Simulation summary

| formula | symmetry | case | measured | functional | remark | result |
|---|---|---|---|---|---|---|
| B2 TiNi | Pm-3m | at 9 GPa | - | PBE | without LO-TO splitting | top zone-centre optical mode 227 1/cm |
| Sn4GeSiO8 | P3m1, no. 156 | - | - | MACE-MPA-0 (machine-learned potential) | - | lowest zone-center optical phonon frequency (negative if imaginary) -152.1 1/cm |
| AgKTe | P4/nmm, no. 129 | +0.5% uniaxial strain along [100] | - | PET-MAD-S 1.6+D3(BJ) (machine-learned potential) | - | atomic volume 29.4 Å3/atom |
| zinc(II) sulfate (ZnSO4) | F-43m, no. 216 | at 4.5 GPa | ZnSO4 (Pnma) at ambient pressure: volume 11.55 Å³/atom (diffraction) | SevenNet-l3i5 (machine-learned potential) | - | atomic volume 19.1 Å3/atom |
| Ga4Pd4ZrSr | P4mm, no. 99 | -4.5% biaxial strain in the (001) plane | - | PET-OMat-S (machine-learned potential) | - | E(ε) − E(0) 7.647 meV atom⁻¹; mean in-plane stress σ∥ (positive = tensile) -1.618 GPa |
| Ru4GeSi3 | R3, no. 146 | - | - | SevenNet-0 (machine-learned potential) | without LO-TO splitting | top zone-centre optical mode 346 1/cm |
| MgZn2O3 | I-4m2 | -1.2% biaxial strain in the (001) plane | - | vdW-DF-C09 | - | E(ε) − E(0) 1.339 meV atom⁻¹; mean in-plane stress σ∥ (positive = tensile) -1.253 GPa |
| MgPbSe2 | P3m1, no. 156 | - | - | rVV10 | - | theoretical density 4.934 g/cm3; ⟨dNN⟩ 2.690 Å; length of lattice vector a 4.310 Å; cell parameter along the c axis 8.149 Å; mean Mg-site bond distance (CN = 4) 2.614 Å |
| Ga2TaScAs2 | F222, no. 22 | - | - | PBE | - | density of states within about 0.2 eV of the Fermi energy 0.388 states/eV per atom |
| SnAuLi2 | F-43m, no. 216 | +2.4% biaxial strain in the (111) plane | unstrained SnAuLi2 (F-43m): volume 16.68 Å³/atom (diffraction) | r2SCAN | - | atomic volume 17.6 Å3/atom |
| RuWO4 | Cmmm, no. 65 | - | - | PBE | - | density of states within about 0.2 eV of the Fermi energy 0.498 states/eV per atom |
| Ni3PdGe2Si2 | Pm, no. 6 | +1.5% biaxial strain in the (010) plane, other dimensions held | - | MACE-MPA-0 (machine-learned potential) | - | E(ε) − E(0) 5.648 meV atom⁻¹; mean in-plane stress σ∥ (positive = tensile) 4.271 GPa |
| Sn3Th5 | P6_3/mcm, no. 193 | - | - | PBEsol | without LO-TO splitting | top zone-centre optical mode 157 1/cm |
| magnesium titanium trioxide (MgTiO3) | R3m, no. 160 | - | - | PBE | doubtful: the cell isn't fully relaxed | directionally averaged hole effective mass (harmonic mean) 1.509 m₀ |
| Nb2Co2CuAg | Pmma | - | - | AM05 | - | density of states within about 0.4 eV of the Fermi energy 1.319 states/eV per atom; spin polarization near the Fermi level -2.75 %; largest single-site spin moment (m_max) 0.417 μ_B |
| bismuth antimonide (BiSb) | R3m, no. 160 | - | - | PET-OMAD-S (machine-learned potential) | - | E_f -0.01 eV per atom |